BeZn2SSe2 (#44) by MACE-MPA-0 (machine-learned potential) => bulk modulus K 66 GPa
CaCu2Zn2 (#139) by GGA-PBEsol => bulk modulus K 74 GPa
Y6CoBiSb (#174) by PET-OMat-S (machine-learned potential) => bulk modulus K 57 GPa
Hf2TiSe6 (#162) by rVV10 => bulk modulus K 36 GPa
Ba4Ni4SiGe7 (Cm) by PET-OMat-S (machine-learned potential) => bulk modulus K 63 GPa
HgMoNiIr (#139) by GGA-PBEsol => bulk modulus K 209 GPa
Y5ZrN6 (C2/m) by SevenNet-0 (machine-learned potential) => bulk modulus K 157 GPa
NaLiNb2Se4 (#164) by PET-MAD-S 1.6 (machine-learned potential) => bulk modulus K 68 GPa
Ca2MgSe3 (#71) by GGA-PBEsol => bulk modulus K 55 GPa
Pd2Au8Ag (C2/m) by PET-OMat-S (machine-learned potential) => bulk modulus K 136 GPa
TaNbAs4 (#1) by GGA-PBEsol => bulk modulus K 142 GPa
Sc6Se5S (C2/m) by SevenNet-l3i5 (machine-learned potential) => bulk modulus K 78 GPa
Cs3AuO (P63/mmc) by r²SCAN => bulk modulus K 11 GPa
Ti2CoIn (#12) by PET-OMat-S (machine-learned potential) => bulk modulus K 99 GPa
Cd4HgTe5 (#8) by PET-OMat-S (machine-learned potential) => bulk modulus K 34 GPa
Cu2GeTeSe2 (#36) by MACE-MPA-0 (machine-learned potential) => bulk modulus K 50 GPa
Ca5Au4In (#123) by PET-OMAD-S (machine-learned potential) => bulk modulus K 50 GPa
Ta2V2GaGe (#12) by PET-OMat-S (machine-learned potential) => bulk modulus K 182 GPa
cubic perovskite SrFeO3 by r²SCAN => bulk modulus K 156 GPa [lab value: bulk modulus 146 GPa]
Zr3Ti3GaBiSb (#174) by MACE-MPA-0 (machine-learned potential) => bulk modulus K 117 GPa
IrNi5Zn4 (P4/mmm) by GGA-PBEsol => bulk modulus K 193 GPa
Cu3AgBi2O8 (#2) by SevenNet-0 (machine-learned potential) => bulk modulus K 124 GPa
Cu2ZnSiSe2Te2 (#5) by MACE-MPA-0 (machine-learned potential) => bulk modulus K 54 GPa
RbTlCdSe2 (#12) by PET-OMat-S+D3(BJ) (machine-learned potential) => bulk modulus K 17 GPa